DFT results

Cr1 Mo1 W2 [P4/mmm]; rMS-RPBEl (remark: doubtful: it includes the strain energy of another functional's geometry); formation enthalpy: 0.07 eV/atom
Ge2 Sn1 [P6222]; SCAN; electronic DOS in a window of about ±0.2 eV centered on the Fermi energy: 0.438 states/eV per atom
NaLiPb2Cl6 [R3]; r2SCAN; stiffness matrix element C33: 25.59 GPa; stiffness matrix element C44: 11.00 GPa; Hill-averaged Poisson ratio: 0.330; longitudinal sound speed in the polycrystalline material: 2.830 km/s; polycrystalline transverse sound velocity: 1.424 km/s; θ_D from the mean sound velocity: 159.4 K
Ge4 Pd3 Ru1 [Pm]; TASK; electronic DOS in a window of about ±0.2 eV centered on the Fermi energy: 0.320 states/eV per atom
Al2 La1 Li3 [P6/mmm], uniaxially strained by +0.5% along [11-20]; r2SCAN (remark: doubtful: the cells may differ in a second way, such as a distortion that only some of them made, so their differences needn't come from the stated change); electronic DOS in a window of about ±0.2 eV centered on the Fermi energy: 0.626 states/eV per atom
WIr2Co [Cmcm]; RPA@r²SCAN; formation enthalpy: -0.25 eV/atom
Ga4Al4AsPSb6 [Cm]; r2SCAN; calculated band gap: 0.00 eV
Fe2AlB2 MAB phase; r2SCAN; calculated band gap: 0.00 eV [expt.: band gap = 0 eV (metallic, no gap)]